Computed values

| crystal | symmetry | case | method | remark | result | experiment |
|---|---|---|---|---|---|---|
| cubic Sr$_{3}$BiBr$_{3}$ | Pm-3m | - | GLLB-SC | - | hole mass (harmonic mean over directions) 0.406 m_e | - |
| tetragonal LaVO$_{4}$ | I4$_{1}$/a | at 1.5 GPa | DFT (r2SCAN) | without LO-TO splitting | highest zone-center phonon frequency 857 cm-1 | LaVO4 (monoclinic monazite, P21/c) at ambient pressure: highest zone-centre phonon = 874.1 cm⁻¹ (powder, 300 K, Raman spectroscopy) |
| MgHg3RhNi | C2/m | - | hybrid DFT (HSE06) | without LO-TO splitting | highest zone-center phonon frequency 291 cm-1 | - |
| HP-Bi$_{2}$O$_{3}$ | P31c | biaxially strained by -0.8% in the (10-10) plane | DFT (PBEsol) | - | volume 15.2 Å³/atom | unstrained Bi2O3 (P-421c): volume = 16.88 Å³/atom (diffraction) |